Compound; Symmetry; Case; Method; Volume per atom [Å3/atom]; measured
La₂AgIn₃; P3m1, #156; -; PBEsol; 27; -
In₃Sn; I4/mmm, #139; -; BEEF-vdW; 29; -
In₄Ge₂TeS; I4̄, #82; -; MACE-MPA-0 (machine-learned potential); 31; -
B11 TiAg; P4/nmm; -; optB88-vdW; 17; TiAg (P4/mmm): volume = 17.17 Å³/atom (diffraction)
Na₂GaF₅; P4/mmm, #123; -; PBEsol+D3(BJ); 14; -
Ga₂Se₂Te; I4₁md, #109; +1.5% biaxial strain in the (100) plane; BLYP; 34; unstrained Ga2Se2Te (I41md): volume = 28.26 Å³/atom (diffraction)
rhombohedral Al4C3; R-3m; -1% biaxial strain in the (10-10) plane; PET-MAD-S 1.6 (machine-learned potential); 11; unstrained Al4C3 (R-3m): volume = 11.42 Å³/atom (diffraction)
AgGaGeSe₄; I4̄, #82; -; r²SCAN; 25; -
Sc₃Tl₂InTe₆; C2/m, #12; -; LDA; 28; -
orthorhombic Ba₂In₂O₅; -; -; MACE-MPA-0 (machine-learned potential); 18; volume = 16.97 Å³/atom (diffraction)
Na2MgZrSe4; P2/m; +1% biaxial strain in the (010) plane; MACE-MPA-0 (machine-learned potential); 24; -
TaZr₂C₃; P4/nmm, #129; -; PET-OMat-S (machine-learned potential); 12; -
gamma-TiAl; -; -1% uniaxial strain along [001]; PBEsol; 16; -
Au₅Ag; P6̄m2, #187; -; r2SCAN+rVV10; 17; -
tetragonal SiS2; I-42d; -; SevenNet-0 (machine-learned potential); 23; volume = 21.34 Å³/atom (diffraction)
InGaB2N4; I-42m; +0.8% uniaxial strain along [001]; PET-OMat-S (machine-learned potential); 9; -
Sr₂Hg₂PAs; P6̄m2, #187; -; HSE12+SOC; 26; -
TiNbN; P4/nmm; -; r2SCAN+rVV10; 13; -
Hg₅S₂Se₂Te; R3m, #160; -; PBEsol; 28; -
RbLaIn2Cl6; R3; -; PET-OMat-S (machine-learned potential); 38; -
Ta₅Au; C2/m, #12; -; PBEsol; 18; -
TiNbMoCu; F-43m; +1% biaxial strain in the (001) plane; AM05; 15; -
KMgBi; P4/nmm, #129; -; PET-MAD-S 1.6 (machine-learned potential); 33; -
Ti3RuAl2N2; P3m1; -; r²SCAN; 13; -
Ag₃Al₂GaS₆; P31m, #157; -; r²SCAN; 19; -
Ca₂AlSi₃; Imm2, #44; -; BEEF-vdW; 21; -
GaInS2; R3m; -; PBEsol; 21; -
RbK2Cu3As2; R-3m; -; PBEsol; 24; -
In₃AlP₃As; Amm2, #38; -1.2% biaxial strain in the (010) plane; CHGNet 0.3.0 (machine-learned potential); 25; -
Cs₂PdH₂; I4/mmm, #139; -; PET-OMat-S (machine-learned potential); 28; -
NbCuNi6; Cmmm; at 8 GPa; PET-OMat-S (machine-learned potential); 11; -
Ga7AlS8; P3m1; -0.5% uniaxial strain along [11-20]; rVV10; 22; -